Calculated properties

In experiments on BiSbSe2Te (tetradymite solid solution, R-3m), the band gap is 0.3 eV (77 K, scanning tunneling spectroscopy). BiSbSe2Te (space group R3m) was studied in r²SCAN+D3(BJ), where its calculated smallest direct gap equals 0.578 eV.

Within DFT-r2SCAN, BaH4Sr (space group P4/mmm, #123) is found to have a calculated smallest direct gap of 1.375 eV.

Experimentally, Bi2S3 (Pnma) has a smallest direct gap of 1.7 eV (electrodeposited film). Within DFT (LDA), a two-dimensional structure of Bi2S3 (space group R-3m, #166) (2 layers) is found to have a calculated smallest direct gap of 0.710 eV.

Within HSE06@PBE, the (11-20) surface of Ga2AlP2As (space group P3m1) (4.0 Å film) is found to have a calculated smallest direct gap of 2.732 eV.

As measured, N4Si3 (cubic spinel, Fd-3m) has a band gap of 4.8 eV (powder, soft X-ray absorption and emission spectroscopy). Within DFT (LDA), beta-N4Si3 is found to have a calculated smallest direct gap of 4.211 eV.

Within HSE06@PBE, Bi4GeSnTe8 (space group P-1, #2) is found to have a calculated smallest direct gap of 0.763 eV.

Within DFT-HSE06, a (010)-oriented surface of GeSb2SnTe5 (space group Cm, #8) (12.2 Å film) is found to have a calculated smallest direct gap of 0.992 eV.

A (11-20)-oriented surface of CdMgTe2 (space group P3m1, #156) (11.4 Å film) was studied in HSE06@PBE, where its calculated smallest direct gap equals 2.680 eV.

Within HSE06@PBE, a two-dimensional structure of O4PbSn3 (space group Amm2, #38) (2 layers) is found to have a calculated smallest direct gap of 2.540 eV.

A (010)-oriented surface of Al3As2P (space group Cc, #9) (6.0 Å film) was studied in revPBE, where its calculated smallest direct gap equals 0.240 eV.

A sheet of Janus SnSSe (space group P3m1) (2 layers) was studied in DFT (LDA), where its calculated smallest direct gap equals 1.138 eV.

Within DFT-r2SCAN, the (100) surface of In2AlNAs2 (space group Imm2) (7.7 Å film) is found to have a calculated smallest direct gap of 0.353 eV.

Measurements on SiO2 (P42/mnm) find an optical gap of 8.75 eV (single crystal, 290 K, optical absorption threshold). alpha-cristobalite SiO2 (space group P41212) was studied in GLLB-SC, where its calculated smallest direct gap equals 9.832 eV.

The (100) surface of Pb5SeTe4 (space group C2/m) (13.2 Å film) was studied in vdW-DF-cx, where its calculated smallest direct gap equals 0.893 eV.

Within DFT-r2SCAN, Ga2AlNAs2 (space group I-4m2) is found to have a calculated smallest direct gap of 0.215 eV.

When bulk LiNbO3 (R3c) is measured, the smallest direct gap is 4.12 eV (optical absorption). A (001)-oriented surface of LiNbO3 (space group C2/c, #15) (9.8 Å film) was studied in HSEsol, where its calculated smallest direct gap equals 4.148 eV.

A (100)-oriented surface of GeSi5 (space group Imm2, #44) (5.8 Å film, hydrogen-capped) was studied in DFT-HSE06, where its calculated smallest direct gap equals 2.224 eV.

In experiments on bulk KSrCO3F (P-6m2), the optical gap is 6.36 eV (single crystal, UV transmission cut-off wavelength). The (11-20) surface of KSrCO3F (space group P-6m2) (13.1 Å film) was studied in HSE06@PBE, where its calculated smallest direct gap equals 5.335 eV.

A (0001)-oriented surface of FLuO (space group R-3m, #166) (12.4 Å film) was studied in HSE06@PBE, where its calculated smallest direct gap equals 6.549 eV.

Experiment gives bulk ZnSe0.5Te0.5 (alloy, F-43m) a band gap of 2.12 eV. A (11-20)-oriented surface of SeTeZn2 (space group P3m1, #156) (6.2 Å film) was studied in DFT-PBE, where its calculated smallest direct gap equals 2.181 eV.

Within DFT-r2SCAN, a (100)-oriented surface of CaLi2O4Si (space group I-42m, #121) (10.0 Å film) is found to have a calculated smallest direct gap of 4.418 eV.

Within DFT-PBE, a (100)-oriented surface of HfO4Zr (space group Pmmn, #59) (3.6 Å film) is found to have a calculated smallest direct gap of 3.781 eV.

GaInSe2 (space group Cm, #8) was studied in HSE06@PBE, where its calculated smallest direct gap equals 1.098 eV.

A (110)-oriented surface of BrClLi2 (space group P4/mmm, #123) (16.0 Å film) was studied in HSE06@PBE, where its calculated smallest direct gap equals 6.508 eV.